Computed values

formula & space group & case & functional & atomic volume [Å^3/atom] & measured \\
\hline
C$_2$H$_7$N$_3$O$_2$ & P$\bar{1}$ & under 1 GPa & HSE06+D3 & 7 & C2H7N3O2 (P-1) at ambient pressure: volume = 7.98 Å³/atom (293 K, diffraction) \\